With HSE06 hybrid DFT, we obtain for Tl substituting for Hg in Cs2K2HgSb2 (R-3m) (1 in 4) a calculated widest band gap in the vicinity of the Fermi level of 0.824 eV, a net μ_spin per cell of 1 μ_B and a highest spin moment of any atom of 0.039 μ_B. Measurements on undoped LaAlO3 (perovskite, R-3c) find a band gap of 5.6 eV. Calculations on Ru on the Al site (Ru_Al) in rhombohedral LAO (R-3c, No. 167) (with 7.14% ruthenium) with HSE06 hybrid DFT (remark: doubtful) yield a calculated widest band gap in the vicinity of the Fermi level of 2.152 eV. With r2SCAN meta-GGA, we obtain for neutral H at an interstitial site (H_i) in trigonal Ag1 F6 Rb1 Si1 (P312, No. 149) (calculated in a cell of 27 atoms) a calculated widest band gap in the vicinity of the Fermi level of 3.131 eV and a calculated energy gap between occupied and unoccupied states of 0.650 eV. Calculations on RbFeS2O8 (P-3) with HISS (remark: not the ground state) yield a calculated widest band gap in the vicinity of the Fermi level of 4.744 eV, a calculated energy gap between occupied and unoccupied states of 4.744 eV and a highest spin moment of any atom of 4.314 μ_B. With HSE06 hybrid DFT, we obtain for P on the N site (P_N) (next to 2 Si) in orthorhombic Mg2 N4 Si1 Sn1 (P222_1, No. 17) (with 12.5% phosphorus) a calculated widest band gap in the vicinity of the Fermi level of 1.703 eV and a calculated energy gap between occupied and unoccupied states of 1.703 eV. As measured, Cu2 I4 Zn1 (I-42m) has a band gap of 3.1 eV (film, optical absorption). With HSE06 hybrid DFT, we obtain for a neutral missing I atom (V_I) in tetragonal Cu2 I4 Zn1 (I-42m, No. 121) (calculated in a cell of 35 atoms) a calculated widest band gap in the vicinity of the Fermi level of 1.307 eV, a calculated energy gap between occupied and unoccupied states of 1.307 eV, a net μ_spin per cell of 1 μ_B and a highest spin moment of any atom of 0.277 μ_B. Experimentally, undoped Sc2O3 (Ia-3) has a band gap of 5.7 eV. With HSE06 hybrid DFT, we obtain for Pd substituting for Sc (site 3 of 3) in B-type Sc2O3 (C2/m) (1 in 12) a calculated widest band gap in the vicinity of the Fermi level of 2.380 eV, a calculated energy gap between occupied and unoccupied states of 2.380 eV, a net μ_spin per cell of 1 μ_B and a highest spin moment of any atom of 0.588 μ_B. Measurements on ZnO (wurtzite, P63mc) find a band gap of 3.4 eV (300 K). Calculations on trigonal zinc(II) oxide (ZnO) (P3m1, No. 156) with HISS yield a calculated widest band gap in the vicinity of the Fermi level of 3.366 eV and a calculated energy gap between occupied and unoccupied states of 3.366 eV. Experimentally, undoped LiO (P63/mmc) has an optical gap of 3.0 eV (powder, 295 K, UV/Vis diffuse reflectance). Calculations on Zr on the Li site (Zr_Li) (site 2 of 2) in Föppl-structure lithium peroxide (1/16 substitution) with CAM-B3LYP (remark: doubtful) yield a calculated widest band gap in the vicinity of the Fermi level of 4.770 eV. With DD-r2SCANH, we obtain for Bi on the Ge site (Bi_Ge) in monoclinic zirconium germanate (ZrGeO4) (C2/c, No. 15) (1/4 substitution) a calculated widest band gap in the vicinity of the Fermi level of 2.475 eV, a calculated energy gap between occupied and unoccupied states of 1.605 eV, a net μ_spin per cell of 0.999 μ_B and a highest spin moment of any atom of 0.191 μ_B. With r2SCAN meta-GGA, we obtain for Sb on the Ge site (Sb_Ge) (next to 3 Ge and 1 Si) in monoclinic ordered Ge0.25Si0.75 (Pm, No. 6) (1/8 substitution) a calculated widest band gap in the vicinity of the Fermi level of 0.315 eV and a calculated energy gap between occupied and unoccupied states of 0.000 eV. With r2SCAN+D3(BJ)-ATM, we obtain for Hg on the Zn site (Hg_Zn) (next to 4 S) in tetragonal ordered ZnS0.4Te0.6 (I-4m2, No. 119) (1/15 substitution) a calculated widest band gap in the vicinity of the Fermi level of 1.474 eV and a calculated energy gap between occupied and unoccupied states of 1.474 eV. With r2SCAN meta-GGA, we obtain for a neutral missing As atom (V_As) in monoclinic ordered AlP0.6As0.4 (C2, No. 5) (calculated in a cell of 30 atoms) a calculated widest band gap in the vicinity of the Fermi level of 0.944 eV and a calculated energy gap between occupied and unoccupied states of 0.491 eV. Experimentally, In1 O6 Sb1 Sr2 (P21/c) has an optical gap of 4.0 eV (roughly, leaving aside a weak absorption at lower energies, at room temperature, by diffuse reflectance, on a powder). With HSE06 hybrid DFT, we obtain for monoclinic In1 O6 Sb1 Sr2 (C2/m, No. 12) a calculated widest band gap in the vicinity of the Fermi level of 3.502 eV and a calculated energy gap between occupied and unoccupied states of 3.502 eV. With DD-RSH-CAM, we obtain for neutral N at an interstitial site (N_i) in tetragonal Cu2 O8 Sr5 (I4/mmm, No. 139) (calculated in a cell of 45 atoms) a calculated widest band gap in the vicinity of the Fermi level of 1.844 eV, a calculated energy gap between occupied and unoccupied states of 1.844 eV, a net μ_spin per cell of 1 μ_B and a highest spin moment of any atom of 0.820 μ_B. Calculations on a neutral missing Se atom (V_Se) (4-fold site) in monoclinic Ga1 In1 Se3 (C2/m, No. 12) (calculated in a cell of 30 atoms) with HSE06+D3(BJ) yield a calculated widest band gap in the vicinity of the Fermi level of 1.655 eV and a calculated energy gap between occupied and unoccupied states of 1.655 eV. Calculations on Al4PAsSb2 (I-4) with AM05 yield a calculated widest band gap in the vicinity of the Fermi level of 1.144 eV and a calculated energy gap between occupied and unoccupied states of 1.144 eV. In the lab, undoped GeSe2 (amorphous) shows an optical gap of 2.1 eV (298 K). With B1WC, we obtain for Pt substituting for Ge in GeSe2 (I-42d) (1 in 16) a calculated widest band gap in the vicinity of the Fermi level of 1.051 eV, a calculated energy gap between occupied and unoccupied states of 1.051 eV, a net μ_spin per cell of 2 μ_B and a highest spin moment of any atom of 0.498 μ_B. Calculations on Sb on the S site (Sb_S) (site 1 of 2) in a sheet of Br2 S2 Zr1 (with 25% antimony) with HISS yield a calculated widest band gap in the vicinity of the Fermi level of 1.149 eV, a calculated energy gap between occupied and unoccupied states of 1.149 eV, a net μ_spin per cell of 1 μ_B and a highest spin moment of any atom of 0.175 μ_B. With r2SCAN+D3(BJ), we obtain for a neutral missing S atom (V_S) (site 2 of 4) in monoclinic Mo2 S6 W1 (Cm, No. 8) (calculated in a cell of 36 atoms) a calculated widest band gap in the vicinity of the Fermi level of 0.538 eV and a calculated energy gap between occupied and unoccupied states of 0.538 eV. In the lab, undoped Bi2Se3 (tetradymite, R-3m) shows a band gap of 0.27 eV (298 K). With HISS, we obtain for Gd on the Bi site (Gd_Bi) in rhombohedral bismuth(III) selenide (1/14 substitution) a calculated widest band gap in the vicinity of the Fermi level of 1.166 eV, a calculated energy gap between occupied and unoccupied states of 1.166 eV, a net μ_spin per cell of 7 μ_B and a highest spin moment of any atom of 7.045 μ_B. Experimentally, GeS2 (amorphous, glass) has an optical gap of 3.2 eV (approximate). Calculations on GeS2 (P42/nmc) with DD-RSH-CAM yield a calculated widest band gap in the vicinity of the Fermi level of 2.794 eV and a calculated energy gap between occupied and unoccupied states of 2.794 eV. Calculations on Si on the As site (Si_As) in monoclinic As1 Cd2 Ge2 P3 (C2, No. 5) (1/4 substitution) with r2SCAN0 (remark: doubtful) yield a calculated widest band gap in the vicinity of the Fermi level of 1.187 eV. With r2SCAN50, we obtain for O substituting for F in Cs2NaTlF6 (Fm-3m) (4.17% O) (remark: doubtful) a calculated widest band gap in the vicinity of the Fermi level of 8.238 eV.